Calculated properties

Q: What does LDA give for monoclinic Zn2MgS3(0 1 0) in Cm, no. 8 (5.7 Å film)?
A: The ionization potential is 5.96 eV.

Task: estimate the r2SCAN result for a neutral W vacancy in a sheet of WSSe (36-atom cell) (remark: doubtful).
Answer: ionization potential 5.16 eV

Q: What does MS2 give for beta-GaN(1 1 0) (9.5 Å film)?
A: The ionization potential is 5.92 eV.
In the lab, GaN (P63mc) shows an ionisation energy of 7.5 eV (p-type; sum of electron affinity and band gap).

Task: estimate the PBE result for a freestanding sheet of SnHfS4.
Answer: ionization potential 6.60 eV

Q: What does PBE give for a (11-20) film of GeTe (about 13 Å thick, with Pb for the outermost Ge)?
A: The ionization potential is 4.12 eV.

Task: estimate the r2SCAN+rVV10 result for a freestanding sheet of rhombohedral Sb2Se3 (3 layers).
Answer: ionization potential 5.19 eV
In the lab, Sb2Se3 (orthorhombic, Pbnm setting, Pnma) shows an ionisation energy of 5.13 eV ((100) face, XPS valence band edge and secondary electron cut-off).

Task: estimate the PBEsol+D3 result for a freestanding sheet of orthorhombic InOCl in Pmmn, no. 59 (1 layer).
Answer: ionization potential 7.68 eV

Task: estimate the PBEsol result for rhombohedral Zn3Hg2S4Se(11-20) in R3m, no. 160 (7.9 Å film).
Answer: ionization potential 5.83 eV